First-principles data

Task: estimate the GFN1-xTB (tight binding) result for ordered Al<sub>0.5</sub>In<sub>0.5</sub>P (P-4m2, tetragonal).
Answer: volume 23.8 Å³ per atom

Q: What does PET-OMat-S (machine-learned potential) give for Co<sub>3</sub>Pt<sub>2</sub>PdO<sub>6</sub> (C2/m, monoclinic)?
A: The volume is 10.5 Å³ per atom.

Task: estimate the PET-OMat-S (machine-learned potential) result for ordered CsSn<sub>2</sub>Cl<sub>2.5</sub>Br<sub>2.5</sub> (Cm, monoclinic).
Answer: volume 36.4 Å³ per atom

Q: What does r²SCAN give for Cu<sub>2</sub>Ti (Cmcm, orthorhombic)?
A: The volume is 13.1 Å³ per atom.

Q: What does GGA-PBEsol give for ordered InAlSe<sub>1.5</sub>S<sub>1.5</sub> (C2, monoclinic)?
A: The volume is 21.1 Å³ per atom.

Q: What does MACE-MPA-0 (machine-learned potential) give for BAlAsSb (R3m, rhombohedral)?
A: The volume is 21.0 Å³ per atom.

Q: What does r²SCAN give for Ca<sub>2</sub>Rb<sub>4</sub>CsAs<sub>3</sub> (I4/mmm, tetragonal)?
A: The volume is 36.7 Å³ per atom.

Task: estimate the PBE+D3(BJ) result for ordered Sb<sub>2</sub>Se<sub>2.5</sub>S<sub>0.5</sub> (Cm, monoclinic).
Answer: volume 25.8 Å³ per atom

Q: What does PBE+D3(BJ) give for NaBa2O6Cl (Fm-3m)?
A: The volume is 13.2 Å³ per atom.

Q: What does MACE-MPA-0+D3(BJ) (machine-learned potential) give for 12R-PbI<sub>2</sub> (R-3m, rhombohedral)?
A: The volume is 42.4 Å³ per atom.
In experiments on it, the volume is 41.84 Å³/atom (diffraction).

Task: estimate the r²SCAN result for ZrTiNb (P-6m2).
Answer: volume 19.3 Å³ per atom

Task: estimate the SevenNet-l3i5 (machine-learned potential) result for CsKSiF6 (F-43m).
Answer: volume 18.5 Å³ per atom

Q: What does PET-MAD-S 1.6 (machine-learned potential) give for BiCu<sub>4</sub>As<sub>3</sub>S<sub>4</sub> (Pm, monoclinic)?
A: The volume is 20.4 Å³ per atom.

Task: estimate the GGA-PBEsol result for ordered Hf<sub>0.5</sub>Zr<sub>0.5</sub>NbW (Pmma, orthorhombic).
Answer: volume 18.7 Å³ per atom

Task: estimate the Stillinger-Weber (force field) result for ZnHgCd<sub>4</sub>Se<sub>3</sub>Te<sub>3</sub> (Cm, monoclinic).
Answer: volume 29.8 Å³ per atom

Task: estimate the r²SCAN result for SnPbSeS (C2, monoclinic).
Answer: volume 27.5 Å³ per atom

Task: estimate the optB88-vdW result for Hf3TiO8 (I-42m).
Answer: volume 11.1 Å³ per atom

Q: What does GGA-PBEsol give for GaAl2P2N (Imm2)?
A: The volume is 16.7 Å³ per atom.

Q: What does r2SCAN+D3(BJ) give for Bi2Te3 (R-3m)?
A: The volume is 35.1 Å³ per atom.
In experiments on it, the volume is 33.95 Å³/atom (diffraction).

Q: What does GGA-PBEsol give for ordered Cd<sub>0.5</sub>Zn<sub>0.5</sub>Te (P3m1, trigonal)?
A: The volume is 31.0 Å³ per atom.

Task: estimate the SevenNet-0+D3(BJ) (machine-learned potential) result for matlockite-type SrFI.
Answer: volume 26.6 Å³ per atom

Task: estimate the SevenNet-0 (machine-learned potential) result for Sn<sub>2</sub>LaKO<sub>6</sub> (P4/mmm, tetragonal).
Answer: volume 13.8 Å³ per atom

Q: What does r2SCAN+D3(BJ)-ATM give for TeSe<sub>3</sub> (P3<sub>1</sub>21, trigonal) (remark: doubtful: it relaxed to a cell whose proportions differ from the given one's by over 8%)?
A: The volume is 29.5 Å³ per atom.

Task: estimate the PET-OMat-S (machine-learned potential) result for Ag<sub>3</sub>PS<sub>3</sub> (R3c, rhombohedral).
Answer: volume 22.1 Å³ per atom

Task: estimate the PET-OMAD-S (machine-learned potential) result for NbVS<sub>4</sub> (Cmmm, orthorhombic).
Answer: volume 18.1 Å³ per atom

Task: estimate the optB88-vdW result for SnSi<sub>4</sub>Ge<sub>2</sub>C<sub>3</sub> (Cm, monoclinic).
Answer: volume 15.7 Å³ per atom

Task: estimate the PET-OMat-S (machine-learned potential) result for GeCSi<sub>10</sub> (Cm, monoclinic).
Answer: volume 18.7 Å³ per atom

Q: What does GGA-PBEsol give for ZrTiSi4 (Amm2)?
A: The volume is 15.1 Å³ per atom.

Q: What does GGA-PBEsol give for HgZnTe2 (R3m)?
A: The volume is 31.1 Å³ per atom.

Task: estimate the optB88-vdW result for rock-salt LiCl (Fm-3m).
Answer: volume 17.0 Å³ per atom
Experimentally, LiCl (Fm-3m) has a volume of 17.00 Å³/atom (diffraction).

Q: What does GGA-PBEsol give for ordered BeCd<sub>0.5</sub>Zn<sub>0.5</sub>Te<sub>1.5</sub>Se<sub>0.5</sub> (Cm, monoclinic)?
A: The volume is 24.7 Å³ per atom.

Q: What does r²SCAN give for ordered Ba<sub>0.5</sub>Sr<sub>0.5</sub>TiO<sub>3</sub> (P4/mmm, tetragonal)?
A: The volume is 12.3 Å³ per atom.